crystal, space group, system, theory, remark, result, measured
Bi2TeI, No. 166, "Cl-for-Te substitution, 12.5% Cl", r2SCAN+D3(BJ), -, a-axis lattice constant 4.406 Å; unit-cell edge length c 54.42 Å; average nearest-neighbor distance at the 3-coordinate dopant site 2.920 Å; lattice volume change on a per-atom basis -0.482 %, -
ordered WGe0.5Si1.5, No. 38, "neutral Ge-on-Si antisite defect (next to 3 Ge, 2 Si and 5 W), 36-atom cell, from the pure elements", LAK, doubtful: it includes the strain energy of another functional's geometry, formation energy 0.70 eV, -
(110) Ti surface, No. 225, 17.2 Å film, DFT-PBEsol, -, work function Φ 3.39 eV, Ti (P63/mmc): work function 4.33 eV
rocksalt InAs, No. 225, -, DFT (LDA), -, D(E) averaged from about 0.2 eV below to about 0.2 eV above EF 0.605 states/eV per atom; Fermi velocity averaged over the Fermi surface 8.257 10⁵ m/s, -